hexagonal Xe (P6$_{3}$/mmc, #194), P = 3 GPa
functional: EV93
calculated minimum direct energy gap: 7.477 eV
experiment: Xe (solid, Fm-3m) at ambient pressure: band gap 9.3 eV (55 K)

trigonal Sc$_{6}$Sn$_{2}$C (P-3m1, #164)
functional: SevenNet-0 (machine-learned potential)
Hill shear modulus: 17.58 GPa
VRH Young's modulus: 48.79 GPa
elastic stiffness c11: 106.0 GPa
elastic stiffness c12: 61.76 GPa
elastic stiffness c13: 57.84 GPa
elastic stiffness c33: 90.26 GPa

orthorhombic Cu$_{2}$ZnSnS$_{4}$ (Ama2, #40), uniaxial strain ∥ [100]: +2.4%
functional: DFT-PBEsol
V/N: 19.7 Å3/atom
experiment: unstrained Cu2ZnSnS4 (I-4): volume 20.02 Å³/atom (293 K, diffraction)

tetragonal PdRuSi$_{2}$ (P4mm, #99)
functional: DFT-HSE06
V/N: 13.5 Å3/atom